First-principles data

Q: What does DFT-r2SCAN give for indium(I) fluoride [Fm-3m, No. 225]?
A: The volume is 20.6 Å3/atom.

Task: estimate the r²SCAN+D3(BJ) result for C4H5BrN2O [P-1, No. 2] (-3% biaxial strain in the (001) plane).
Answer: volume 10.6 Å3/atom
Experiment gives unstrained C4H5BrN2O (P-1) a volume of 11.53 Å³/atom (293 K, diffraction).

Q: What does SevenNet-0 (machine-learned potential) give for CuAu-ordered copper gallium disulfide?
A: The volume is 19.1 Å3/atom.
In the lab, CuGaS2 (I-42d) shows a volume of 18.72 Å³/atom (diffraction).

Q: What does PET-OMat-S (machine-learned potential) give for calcium tungsten oxide [I4_1/a, No. 88] (+1% biaxial strain in the (100) plane)?
A: The volume is 13.6 Å3/atom.
Experimentally, unstrained CaWO4 (I41/a) has a volume of 13.02 Å³/atom (298 K, diffraction).

Q: What does DFT-r2SCAN give for Li2SrGeS3Se [Cm]?
A: The volume is 21.8 Å3/atom.

Q: What does B1WC give for HgSnS2 [P-3m1, No. 164]?
A: The volume is 25.3 Å3/atom.

Task: estimate the DFT-PBEsol result for ZrMnNi2 [Pmmm] (remark: not the ground state).
Answer: volume 13.2 Å3/atom

Q: What does PET-OMat-S (machine-learned potential) give for CoAl7MoNb2 [Cm, No. 8]?
A: The volume is 15.4 Å3/atom.